Calculated properties

HSE06+D3 predicts that Br4Ge (I-42m, #121) (at 6 GPa) has a volume of 26.0 Å³ per atom. When Br4Ge (P21/c) at ambient pressure is measured, the volume is 34.68 Å³/atom (93 K, diffraction).

MACE-MPA-0 (machine-learned potential) predicts that HfMnO4 (P2_1/c, #14) has a lowest optical phonon at the zone centre (negative if imaginary) of 79.18 cm⁻¹.

MACE-MPA-0 (machine-learned potential) predicts that Al2Fe5V (R-3m, #166) has a volume of 11.9 Å³ per atom.

DFT-HSE06 gives Mn2NiSn3 (Cmmm, #65) an energy of formation of -0.04 eV per atom.

DFT-HSE06 gives BFe6N2 (P-31m, #162) (at 15 GPa) a calculated band gap of 0.00 eV.

r2SCAN+D3(BJ) predicts that C3H9BrSn (P2_1/m, #11) has a mean distance from the Br site to its first shell of neighbours of 2.587 Å.

BEEF-vdW gives Mn3Rh (P-4m2, #115) a density of states within about 0.4 eV of the Fermi level of 1.070 states/eV per atom and a largest spin moment on one atom of 2.301 μB. In experiments on Mn3Rh (cubic, Pm-3m), the ordered moment is 3.5 μB (for Mn, 4.2 K).

DFT-PBEsol gives Ag3Cd3Mg2 (P-6m2, #187) (uniaxial strain ∥ [1-100]: +0.8%) a density of states within about 0.2 eV of the Fermi level of 0.302 states/eV per atom, an energy relative to the unstrained cell of 0.283 meV/atom and a uniaxial stress, positive in tension of 0.739 GPa.

SCAN+rVV10 gives GaNiO3 (P6_3/mmc, #194) a density of states within about 0.2 eV of the Fermi level of 0.253 states/eV per atom, a spin polarisation near the Fermi level of 100 % and a largest spin moment on one atom of 1.103 μB.

PET-OMat-S (machine-learned potential) gives AlC2N3Ti4 (R3m, #160) (remark: without LO-TO splitting) a top optical phonon of 699 cm⁻¹.

DFT-PBEsol predicts that Al3Bi2In4P5 (R3m, #160) (in the In4Ga3P5Bi2 lattice) has a calculated band gap of 0.00 eV.

PET-OMat-S (machine-learned potential) gives Co3Hf8Ni (P4/mmm, #123) (+0.75% biaxial strain parallel to (001)) an energy relative to the unstrained cell of 1.047 meV/atom and a mean in-plane stress, positive in tension of 1.267 GPa.

MEAM (force field) gives CoTi (Pm-3m, #221) (uniaxial strain ∥ [111]: -2.4%) a volume of 12.3 Å³ per atom.

revPBE0 gives Al4AsGaP4 (R3m, #160) a calculated smallest direct gap of 3.545 eV and a median energy of the optical transitions of 6.427 eV.

PET-OMat-S (machine-learned potential) predicts that MgPbSe2Sn3Te3 (Amm2, #38) (+1% biaxial strain parallel to (001)) has an energy relative to the unstrained cell of 1.883 meV/atom and a mean in-plane stress, positive in tension of 0.960 GPa.

PET-MAD-S 1.6 (machine-learned potential) gives GeMgTe2 (P4/mmm, #123) an energy of formation of -0.50 eV per atom.